Calculated properties

formula	space group	observed	method	mean atomic volume [Å^3/atom]
hexagonal Mg2Pt3O8	P63mc, #186	-	r²SCAN	11.4
Zr2Si	I4/mcm	volume = 19.39 Å³/atom (diffraction)	optB86b-vdW	19.2
triclinic Fe2Ti2O7	P-1, #2	-	r2SCAN+U	10.5
orthorhombic Ca3MgTe4	Cmmm, #65	-	HSEsol	30.0
tetragonal GaCrSbO6	P42nm, #102	-	r2SCAN+U	10.3
AgZn2F5	Cmcm	-	r²SCAN	12.9
orthorhombic Y2MoTe3O12	Pnma, #62	volume = 13.95 Å³/atom (298 K, diffraction)	r2SCAN+rVV10	13.9
trigonal TaFe4Ir	P3m1, #156	-	r²SCAN	13.3
Rh3P2	P-4m2	-	r2SCAN+rVV10	13.8
orthorhombic BaW2O6	Cmcm, #63	-	r²SCAN	14.1
epsilon-Au3In	-	volume = 17.98 Å³/atom (diffraction)	PBEsol	17.9
half-Heusler MgNiSb	F-43m, #216	-	r²SCAN	18.3